According to r²SCAN, TiFe4Si3 (P4/mmm) (-2% biaxial strain parallel to (001)) has an average volume per atom of 10.4 Å^3/atom. At the PBEsol level, LuYC3N6 (Cm) shows an average electron effective mass of 0.77 m₀. At the r²SCAN level, MnBr2Cl (Ama2) shows a theoretical VBM–CBM gap of 0.00 eV. At the rev-vdW-DF2 level, Mo3TaS7Te (P3m1) ([11-20], [1-100] shear strain component = +4.5%) shows a DOS within ~0.4 eV of EF of 0.248 states/eV per atom, an E(ε) − E(0) of 8.906 meV/atom and a shear stress of 3.249 GPa. At the LDA level, CuSiSbS (R3m) shows an average volume per atom of 20.7 Å^3/atom. According to HISS, HfPdCu (I4mm) (-1.5% biaxial strain in the (110) plane) has a theoretical VBM–CBM gap of 0.00 eV. At the r²SCAN level, AgGaTe2 (I-42d) shows a hole effective mass mh* harmonically averaged over directions of 0.165 m₀. At the LDA level, NiSi2P3 (Imm2) (+3% uniaxial deformation along [001]) shows a DOS within ~0.2 eV of EF of 0.215 states/eV per atom. According to SevenNet-0 (machine-learned potential), Co4Ti3Mg (R-3m) has a K0 of 120 GPa. At the r2SCAN+D3(BJ) level, O (P42/mnm) shows a theoretical VBM–CBM gap of 1.94 eV. At the r2SCAN+D3(BJ)-ATM level, C4H6N6O3 (C2/c) (at 2 GPa) shows a hole effective mass mh* harmonically averaged over directions of 3.621 m₀. At the r²SCAN level, Fe2SmC2 (I4/mmm) ((100)-plane biaxial strain: +3%, cell clamped out of plane) shows a net magnetization of 1.01 μB per atom. According to PBEsol, BaPb2Te3 (P-3m1) has a theoretical VBM–CBM gap of 1.14 eV. At the TM level, C22H12N2O2S (P-1) (at 3 GPa) shows a theoretical minimum direct energy gap of 0.695 eV. At the HSE06 level, BiGaCd2O6 (R3) shows an a of 5.504 Å, a unit-cell edge length c of 13.95 Å, a D_calc of 8.159 g/cc and a mean NN distance of 2.057 Å. According to PET-OMAD-S (machine-learned potential), Mo15Ta (Pm-3m) has a heat of formation of -0.03 eV/atom. According to PBEsol, NiVO4 (C2/m) (+3% uniaxial strain along [010]) has a net magnetization of 0.00 μB per atom. At the SevenNet-0 (machine-learned potential) level, AlAu4Ca5 (P4/mmm) shows a heat of formation of -0.69 eV/atom. According to r²SCAN, Ba2InP2 (Cmc21) (+1.5% biaxial strain in the (001) plane, other dimensions held) has a mean NN distance of 2.890 Å, a shortest center-to-vertex distance in the P coordination polyhedron of 2.601 Å and a maximum distance from P to its first-shell neighbors of 2.683 Å. According to HSE06, Sn5S2Se2Te (R3m) has a theoretical VBM–CBM gap of 0.35 eV. At the WC level, Ni5Pt3 (P4/mmm) (remark: doubtful: it includes the strain energy of another functional's geometry) shows a heat of formation of -0.04 eV/atom. At the TPSS level, L12 InNi3 shows an average volume per atom of 12.7 Å^3/atom. According to rSCAN, CuPdAsO (P4/nmm) (+1.5% biaxial strain parallel to (001)) has a DOS within ~0.2 eV of EF of 0.522 states/eV per atom. At the PBEsol level, VTaNb3N5 (Cm) ((001)-plane biaxial strain: +2%, cell clamped out of plane) shows an E(ε) − E(0) of 19.52 meV/atom and an average in-plane stress (tensile positive) of 14.93 GPa. At the PBEsol level, TiHfCa2O6 (P4/mcc) shows an energy difference ΔE with respect to the I4/m ordered configuration of 12.14 meV/atom. At the MACE-MPA-0 (machine-learned potential) level, CoOsBa2O6 (Fm-3m) (remark: not the ground state) shows a shear modulus (VRH average) of 44.10 GPa, a VRH Young's modulus of 116.1 GPa, a C11 of 139.2 GPa, a C12 of 88.14 GPa, a C44 of 63.55 GPa and a Poisson's ratio (Voigt–Reuss–Hill average) of 0.316. Measurements on unstrained C2H7N3O2 (P-1) find a volume of 7.98 Å³/atom (293 K, diffraction). At the rVV10 level, C2H7N3O2 (P-1) (+2.4% biaxial strain parallel to (010)) shows an average volume per atom of 8.0 Å^3/atom. At the PBEsol level, MgAuPd2 (P42/mmc) (+1% uniaxial deformation along [110]) shows an average volume per atom of 15.6 Å^3/atom. According to r2SCAN+D3(BJ), RuO4 (C2/c) ((001)-plane biaxial strain: +2%, cell clamped out of plane) has an average electron effective mass of 2.36 m₀. According to PBEsol, Fe3Mn2 (I4/mmm) has a DOS within ~0.2 eV of EF of 1.251 states/eV per atom, a spin polarization near the Fermi level of 47.04 %, a largest atomic spin magnetic moment of 2.132 μB, a magnetocrystalline anisotropy energy E_MCA (positive favors an easy axis) of 0.028 meV/atom, a uniaxial magnetocrystalline anisotropy constant Ku (positive for easy axis) of 0.411 MJ/m³ and an atomic orbital magnetic moment (most magnetic element) of 0.044 μB. At the r2SCAN+rVV10 level, Bi3PS3Te3 (Pm) shows a theoretical VBM–CBM gap of 0.19 eV. According to MEAM (force field), Co6Mn (C2/m) has an average volume per atom of 11.1 Å^3/atom.